Simulation summary

crystal	symmetry	system	theory	remark	result	expt.
hcp nickel	-	at 4.5 gigapascals	LDA	-	volume per atom 9.9 Å³/atom	Ni (Fm-3m) at ambient pressure: volume 10.94 Å³/atom (293 K, diffraction)
Rb2K2Cr2O5	P21/c	-	PBE+U	-	E$_f$ -1.77 eV per atom	-
SnTiSe$_4$	P$\bar{3}$m1	-	r2SCAN	doubtful: it includes the strain energy of another functional's geometry	E$_f$ -0.82 eV per atom	-
BiSbTe$_3$	-	2D form, under an in-plane biaxial strain of -3%	PBE+D3(BJ)	-	electron affinity χ 3.80 eV	-